First-principles data

compound  space group  system  method  remark  result  experimental value
ilmenite NiTiO₃  R-3  -  revPBE  -  lattice parameter a 5.090 Å; cell parameter along the c axis 13.977 Å  a = 5.028, c = 13.767 Å (single crystal, 100 K, single-crystal X-ray diffraction)
HgTe  F-43m  -  revPBE+D3  without LO-TO splitting  highest Γ-point phonon frequency 112 cm^-1  HgTe (zinc blende, F-43m): highest zone-centre phonon = 116 cm⁻¹ (film, 1.5 K, resonant Raman scattering)
hexagonal Laves phase ZrAl₂  -  -  r2SCAN+D3  -  volume 17.3 Å^3/atom  -
perovskite KNiF₃  -  -  vdW-DF-cx  in its own antiferromagnetic order  net magnetic moment μ 0.00 μ_B/atom  -
pyrite CoS₂  -  -  LDA  -  site-resolved spin magnetic moment of Co 0.00 Bohr magnetons  ordered moment = 0.9 μB (pyrite type, for Co, neutron diffraction and NMR)
Cs₂ZnGe₃Se₈  P2₁2₁2₁  geometry optimized at the r²SCAN+rVV10 level  PBEsol-1/2  -  theoretical E_g 2.02 eV  band gap = 2.31 eV (orthorhombic)
Re2P  Pnma  -  MS2  -  bulk modulus K 327 GPa  bulk modulus = 304 GPa (powder)
Al2SiO4(OH)2  Pnma  -  r2SCAN0  -  volume 8.0 Å^3/atom  -
fluorite-type PrH₂  -  -  rVV10  -  enthalpy of formation -0.66 eV per atom  formation enthalpy = -47.4 kcal/mol (298 K)
Li2In2GeS6  Cc  on the r2SCAN structure  LAK  -  theoretical smallest direct gap 2.78 eV  band gap = 3.45 eV (powder)
orthoferrite SmFeO₃  Pnma  -  revPBE+D3  -  enthalpy of formation -2.37 eV per atom  formation enthalpy = -1367 kJ/mol (compiled experimental thermochemistry)
full-Heusler Pd₂TiSn  -  -  revPBE+D3  -  lattice parameter a 6.343 Å  a = 6.335 Å (cubic MnCu2Al-type full Heusler, 300 K, powder XRD)
Li2In2SiS6  Cc  -  PBE  -  lattice parameter a 12.273 Å; b lattice parameter 7.143 Å; cell parameter along the c axis 12.253 Å; beta 110.06 °  a = 12.074, b = 7.022, c = 12.08 Å (single crystal, 296 K, single-crystal diffraction, on the paper's own axes)
Y₂C electride  R-3m  -  MS2  -  net magnetic moment μ 0.10 μ_B/atom  -
orthorhombic ZnAs  -  -  B3LYP  -  lattice parameter a 5.842 Å; b lattice parameter 7.380 Å; cell parameter along the c axis 7.740 Å  a = 5.673, b = 7.275, c = 7.557 Å (300 K, diffraction, on the paper's own axes)
alpha-Sr₃(PO₄)₂  R-3m  -  HSE06+D3  -  volume 12.4 Å^3/atom  volume = 12.76 Å³/atom (diffraction)
Tl₄CdI₆  P4/mnc  -  HSE06  -  volume 40.1 Å^3/atom  volume = 37.19 Å³/atom (293 K, diffraction)
WB4  P63/mmc  -  optB88-vdW  -  bulk modulus K 289 GPa  WB4 (hexagonal hP10, P63/mmc): bulk modulus = 262.5 GPa (single crystal, 295 K, single-crystal X-ray diffraction under pressure to 54 GPa)
KSbSe₂  P-1  geometry optimized at the r²SCAN+rVV10 level  HSE06 with spin-orbit coupling  -  theoretical smallest direct gap 2.08 eV  -
L12 ScAl3  Pm-3m  -  revPBE  -  volume 17.6 Å^3/atom  -
c-BAs  -  -  LDA  -  theoretical E_g 1.11 eV  band gap = 1.82 eV (zincblende)
Er₃Al₅O₁₂ garnet  -  -  SCAN  -  volume 10.5 Å^3/atom  volume = 10.72 Å³/atom (102 K, diffraction)
CeIr₂  Fd-3m  -  BEEF-vdW  -  site-resolved spin magnetic moment of Ce 0.00 Bohr magnetons  -
hexagonal Ti₅Si₃  -  -  rev-vdW-DF2  -  G_iso 94.2 GPa; tensile modulus (isotropic) 232 GPa; ν (polycrystalline) 0.230; stiffness matrix element C11 285 GPa; stiffness matrix element C12 115 GPa; stiffness matrix element C13 56.1 GPa  shear modulus = 96 GPa (single crystal, Hill average of elastic constants measured by resonance), Young's modulus = 235 GPa (polycrystal, nanoindentation at 50 mN), Poisson's ratio = 0.22 (hexagonal D88 (Mn5Si3 type), single crystal, derived from measured single-crystal elastic constants), C11 = 285 GPa (hexagonal Ti5Si3, 298 K), C12 = 106 GPa (single crystal, rectangular parallelepiped resonance), C13 = 53 GPa
rock-salt MnO  Fm-3m  -  r2SCAN0  -  lattice parameter a 4.414 Å  a = 4.43 Å (rock salt, powder, 293 K, paramagnetic)
Fe2BP3O12  P63/m  -  BEEF-vdW  -  enthalpy of formation -1.97 eV per atom  -
α-TiPt  -  -  revPBE  -  lattice parameter a 4.655 Å; b lattice parameter 2.789 Å; cell parameter along the c axis 4.905 Å  a = 4.59 Å (powder, X-ray diffraction, on the paper's own axes)
ScNi  Pm-3m  -  rVV10  -  enthalpy of formation -0.53 eV per atom  formation enthalpy = -89.3 kJ/mol (give or take 0.024, by direct synthesis calorimetry)
Os  P6₃/mmc  -  optB88-vdW  -  longitudinal wave velocity v_l 5.76 km/s; speed of sound (shear) 3.38 km/s; T_D 459 K  longitudinal speed of sound = 5750 m/s (polycrystal, 293 K), transverse speed of sound = 3340 m/s (hcp), Debye temperature = 500 K (0 K)
pyrochlore Y2Ti2O7  Fd-3m  -  vdW-DF2  -  lattice parameter a 10.303 Å  a = 10.097 Å (303 K, powder XRD)
B-type Sm₂O₃  -  -  PBE+D3  -  enthalpy of formation -3.47 eV per atom  formation enthalpy = -1815.4 kJ/mol (B-type monoclinic)
Hg₃AsS₄Br  P6₃mc  -  optB88-vdW  -  theoretical smallest direct gap 1.54 eV  -